Relaxed structures from a DFT study of Co on As's site in As2Se3 (P21/c)

They can include metastable forms and reference structures, such as a clean host or a free molecule. Learned potentials proposed many of the starting structures, and made any amorphous part.

A periodic cell (As23CoSe36, charge -2, net moment 2 μB), relaxed in DD-RSH-CAM:
60
Lattice="0 9.9959 0 0.1042 0 12.0943 12.9675 0 0.0064" pbc="T T T"
As 8.034 6.771 0.141
As 12.335 6.772 0.142
As 3.714 6.688 0.166
Se 4.345 8.73 1.207
Se 0.076 8.792 1.223
Se 8.675 8.833 1.153
Se 6.266 1.942 1.451
Se 2.039 1.957 1.524
Se 10.602 1.972 1.51
Se 2.167 5.885 1.851
Se 6.539 5.884 1.859
Se 10.799 5.993 1.853
As 10.235 8.099 2.838
As 1.598 7.981 2.884
As 5.913 7.974 2.869
As 9.128 2.971 3.149
As 0.667 2.986 3.209
As 4.854 2.986 3.16
Se 8.494 0.875 4.167
Se 12.97 0.91 4.21
Se 4.365 0.835 4.317
Se 0.215 6.979 4.604
Se 4.552 6.971 4.594
Se 8.874 7.06 4.563
Se 10.672 3.721 4.819
Se 2.281 3.758 4.816
Se 6.405 3.81 4.757
As 2.798 1.714 5.931
As 6.989 1.72 5.85
As 11.385 1.711 5.892
As 1.63 8.152 6.208
As 5.926 8.219 6.193
As 10.235 8.258 6.192
Se 10.864 6.201 7.238
Se 2.248 6.109 7.275
Se 6.578 6.115 7.272
Se 12.726 2.879 7.427
Se 8.457 2.966 7.373
Se 4.164 2.916 7.554
Se 8.649 9.07 7.813
Se 0.129 9.025 7.898
Se 4.393 8.994 7.869
As 3.838 6.859 8.906
As 8.113 6.917 8.893
As 12.429 6.95 8.906
As 7.286 1.939 9.178
As 2.732 1.948 9.269
Co 11.48 2.311 9.475
Se 6.654 3.99 10.245
Se 2.187 4.026 10.31
Se 9.253 1.278 10.495
Se 10.892 4.415 10.601
Se 2.463 7.883 10.63
Se 6.739 7.92 10.625
Se 11.123 8.045 10.629
Se 4.338 1.138 10.876
Se 13.03 1.098 10.929
As 5.063 3.146 11.917
As 0.667 3.074 12.003
As 9.392 3.207 11.962
